Calculated properties

Crystal, Symmetry, System, Functional, Remark, Result, observed
BaSrZr2O6, #25, -, PBEsol, doubtful, hole mass (harmonic mean over directions) 1.381 m_e, -
MnFePtPd, #44, in the MnFePtNi lattice, MACE-MPA-0 (machine-learned potential), -, shear modulus (Hill average) 107.6 GPa; Young's modulus (Hill average) 284.7 GPa; Poisson's ratio (Hill average) 0.323; longitudinal speed of sound in a polycrystal 5.596 km/s; transverse speed of sound in a polycrystal 2.862 km/s; elastic Debye temperature 405.6 K, -
YSn3, Cmcm, at 2 GPa, optB88-vdW, -, density of states within about 0.2 eV of the Fermi level 0.384 states/eV per atom, -
L12 PdCu3, #221, -0.75% strain applied along the [110] axis, PBEsol, -, volume 12.2 Å³ per atom, unstrained PdCu3 (Pm-3m): volume = 12.56 Å³/atom (diffraction)